Computed values

PET-OMat-S (machine-learned potential) run on CuZr in Cm finished: atomic volume = 17.5 Å³/atom
DFT-PBEsol run on ordered Sr0.5Ca0.5TiO3 in #99, +1.2% equibiaxial strain in (001) finished: atomic volume = 11.8 Å³/atom
DFT-r2SCAN run on ordered ZnS0.5Se0.5 in #8 finished: atomic volume = 21.1 Å³/atom
DFT-r2SCAN run on niobium tungsten telluride NbWTe4, two-dimensional (2D) nanosheet, +3% equibiaxial in-plane strain finished: average DOS within approximately ±0.2 eV of the Fermi level = 0.563 states/eV per atom, strain energy = 17.45 meV atom⁻¹, mean normal membrane stress (tension positive) = 2.478 N/m
PET-MAD-S 1.6 (machine-learned potential) run on zincblende FeN in #216, -2.4% equibiaxial strain in (001) finished: atomic volume = 9.0 Å³/atom [measured: unstrained FeN (F-43m): volume 9.99 Å³/atom (diffraction)]
PET-OMAD-S (machine-learned potential) run on Ru2MoGe2Si4 in #8 finished: polycrystalline shear modulus in the Voigt-Reuss-Hill approximation = 74.27 GPa, Hill-averaged Young's modulus = 193.1 GPa
DFT-PBEsol run on rhombohedral Al4C3, +1.5% equibiaxial strain in (0001) finished: atomic volume = 11.8 Å³/atom [measured: unstrained Al4C3 (R-3m): volume 11.42 Å³/atom (diffraction)]
DFT-PBE run on tungsten molybdenum oxide W2MoO9 in #65, -1.5% axial strain in the [001] direction (remark: doubtful) finished: reciprocal of the direction-averaged inverse hole effective mass = 1.756 m0
DFT-PBE run on lead germanide PbGe7 in #156 finished: atomic volume = 26.1 Å³/atom
rev-vdW-DF2 run on AlB3N2As2 in #25 finished: calculated minimum direct band gap = 0.984 eV
PET-OMat-S (machine-learned potential) run on MoO2 in I4/m finished: atomic volume = 15.0 Å³/atom [measured: MoO2 (P21/c): volume 10.96 Å³/atom (diffraction)]
r²SCAN+D3(BJ) run on ordered In0.5Ga0.5Te in #156 finished: heat of formation = -0.42 eV per atom
PET-MAD-S 1.6 (machine-learned potential) run on potassium beryllium nitride KBeN in #64 finished: lowest zone-center optical phonon frequency (negative if imaginary) = 84.34 1/cm
DFT-PBEsol run on TaTi2NbSi8 in Amm2 finished: density ρ = 5.774 g/cc, avg. NN distance r_NN = 2.501 Å, lattice constant a = 7.152 Å, lattice constant b = 3.524 Å, c = 13.56 Å, average of the 10 shortest interatomic distances from the Ta site = 2.695 Å
DFT-r2SCAN run on calcium zirconium oxide CaZrO3 in #8, -2.4% equibiaxial strain in (010) finished: d_max from Zr to its first coordination shell = 2.261 Å, (010) out-of-plane strain = 2.190 %
DFT-r2SCAN run on cesium bismuth fluoride CsBiF4 in #166, shear strain of +1.5% between the [0001] and [1-100] directions finished: strain energy = 0.282 meV atom⁻¹, shear stress τ = 0.300 GPa
DFT-PBEsol run on ilmenite-type CdSnO3 finished: heat of formation = -1.52 eV per atom
DFT-PBE run on sphalerite ZnSe, +1% equibiaxial strain in (001) finished: atomic volume = 23.7 Å³/atom [measured: unstrained ZnSe (F-43m): volume 22.55 Å³/atom (diffraction)]
PET-OMat-S (machine-learned potential) run on La-Al-Pb compound LaAlPb in #109 finished: lowest zone-center optical phonon frequency (negative if imaginary) = -68.92 1/cm
optB88-vdW run on MoCSi in I4mm finished: average DOS within approximately ±0.2 eV of the Fermi level = 0.633 states/eV per atom, Fermi velocity averaged over the Fermi surface = 4.544 10⁵ m/s
DFT (LDA) run on ordered In0.25Ga0.25Al0.5P in #8, (001) plane strained biaxially by -4.5%, remaining dimensions unchanged finished: reciprocal of the direction-averaged inverse hole effective mass = 0.291 m0
PBE+rVV10L run on TiSTe in #156 finished: Fermi velocity averaged over the Fermi surface = 2.968 10⁵ m/s
DFT (LDA) run on ordered PbZr0.5Ti0.5O3 in #99 (remark: doubtful: it includes the strain energy of another functional's geometry) finished: heat of formation = -2.68 eV per atom
DFT-PBEsol run on ordered Ba0.5Sr0.5ZrO3 in #25, -1.5% axial strain in the [001] direction finished: strain energy = 2.449 meV atom⁻¹, σ_uniaxial (tensile > 0) = -3.818 GPa
DFT-PBEsol run on ordered ZnSe0.25Te0.75 in #121 finished: heat of formation = -0.46 eV per atom
MACE-MPA-0+D3(BJ) (machine-learned potential) run on ordered Cd0.5Zn0.5S in #186, -2% equibiaxial strain in (10-10) finished: atomic volume = 21.8 Å³/atom
DFT-PBE run on La-Mn-Li compound LaMn2Li3 in #191 finished: average DOS within approximately ±0.4 eV of the Fermi level = 0.759 states/eV per atom, largest atomic spin magnetic moment = 3.568 μ_B
PBE+D3(BJ) run on ordered In0.375Ga0.5Al0.125Se in #156, [1-100] axis strained by +2%, remaining dimensions unchanged finished: m_e* = 0.09 m0
DFT (LDA) run on β-Tl finished: Fermi velocity averaged over the Fermi surface = 12.03 10⁵ m/s
DFT (LDA) run on ordered Mo0.5W0.5Te2, two-dimensional (2D) nanosheet, +0.75% equibiaxial in-plane strain finished: strain energy = 1.316 meV atom⁻¹, mean normal membrane stress (tension positive) = 0.848 N/m
HSE06@PBE run on tantalum niobium oxide TaNbO5 in #11 finished: calculated minimum direct band gap = 4.647 eV
DFT-PBEsol run on Li4PCl in #166, -1.5% equibiaxial strain in (0001) finished: lattice constant a = 4.120 Å, c = 21.20 Å, density ρ = 1.505 g/cc, avg. NN distance r_NN = 2.420 Å, minimum distance from Cl to its nearest neighbors = 2.662 Å, d_max from Cl to its first coordination shell = 2.662 Å